DFT results

According to r²SCAN, the (11-20) surface of Ga4AlAs5 (Cm) (6.0 Å film) has a surface energy σ of 0.79 J/m².

According to r²SCAN, As_Ge (site 3 of 4) in Si2CGe (Cm) (1 in every 8 substituted) (remark: doubtful: it includes the strain energy of another functional's geometry) has a ΔE_sub of 0.33 eV.

At the HSE06@PBE level, a (110)-oriented surface of sphalerite-type cadmium telluride (6.9 Å thick film) shows a calculated Eg of 2.22 eV. When bulk CdTe (F-43m) is measured, the band gap is 1.45 eV (298 K).

According to LDA, Va_Ga (q = 0) in cubic gallium phosphide (32-atom simulation cell) (remark: doubtful: the moment doesn't fit the electron count, so bands are partly filled on this k-mesh) has a net spin magnetic moment per cell of 1.889 μB and a maximum local spin moment of 0.125 μB.

At the PBE level, N_O in copper(I) oxide (Cmme) (+2.4% equibiaxial strain parallel to (110), N doping level 25%) shows a b of 6.239 Å, a lattice parameter c of 4.412 Å, an average distance from the dopant site to its 4 nearest neighbors of 1.834 Å and a relative change in volume per atom of -1.340 %.

According to revPBE+D3(BJ), a (110)-oriented surface of Sb2AsS2 (C2/m) (11.0 Å thick film) (remark: doubtful: it includes the strain energy of another functional's geometry) has a surface energy σ of 0.96 J/m².

According to MACE-MPA-0 (machine-learned potential), CaCdBi4O12 (Pm) (remark: doubtful: the cell is unstable against strain in DFT) has a VRH shear modulus G of 44.30 GPa, an E_Hill of 113.1 GPa, a Poisson's ratio (Hill) of 0.277, an aggregate compressional wave velocity VP of 4.453 km/s, a polycrystalline transverse sound velocity of 2.474 km/s and an elastic Debye temperature θD of 332.3 K.

According to PBE0@PBE, cristobalite-type BAsO4 (I-4) has a calculated Eg of 7.25 eV.

According to rev-vdW-DF2, Se_Te (next to 3 Sb) in GST124 (R3m) (1 in every 16 substituted) has a lattice parameter along the a axis of 4.265 Å, a lattice parameter c of 41.14 Å, an average distance from the dopant site to its 3 nearest neighbors of 2.839 Å and a relative change in volume per atom of -0.950 %.

At the r2SCAN+D3(BJ) level, a 2D slab of ordered GaSe0.5S0.5 (C2/m) (1-layer slab) shows a nearest-neighbor distance averaged over all atoms of 2.366 Å, a vertical distance between the top and bottom atoms of 4.823 Å, a lattice parameter along the a axis of 3.674 Å and a b of 6.355 Å.

At the PBE level, Ga6P3Sb2As (C2) shows an aggregate compressional wave velocity VP of 4.888 km/s, a polycrystalline transverse sound velocity of 2.890 km/s and an elastic Debye temperature θD of 329.9 K.

At the PET-MAD-S 1.6 (machine-learned potential) level, TaNbWC3 (I4mm) (remark: without LO-TO splitting) shows a maximum zone-center phonon frequency (no LO-TO splitting) of 617 cm^-1.

At the PBEsol level, Na2MoO4 (Fd-3m) shows a ΔEf of -2.12 eV per atom. Experimentally, it has a formation enthalpy of -364 kcal/mol (298 K).

At the PBEsol level, Ag_Ru in LaRu2Cd2B (P4/mmm) (1 in every 8 substituted) shows an average DOS within approximately ±0.4 eV of the Fermi level of 0.553 states/eV per atom.

According to PBE+D3(BJ), Br_Se (site 1 of 2) in Bi3Te2Se (P3m1) (1 in every 6 substituted) (remark: doubtful) has a net spin magnetic moment per cell of 0.317 μB and a maximum local spin moment of 0.038 μB.

At the LDA level, trigonal Te (P3121) shows a lattice parameter along the a axis of 4.280 Å, a lattice parameter c of 5.943 Å, a density of 6.742 g/cm3, a nearest-neighbor distance averaged over all atoms of 2.911 Å and a min. internuclear distance of 2.911 Å. In experiments on it, a = 4.456, c = 5.928 Å (293 K, selected value from a critical compilation) and the density is 6.1 g/cm³.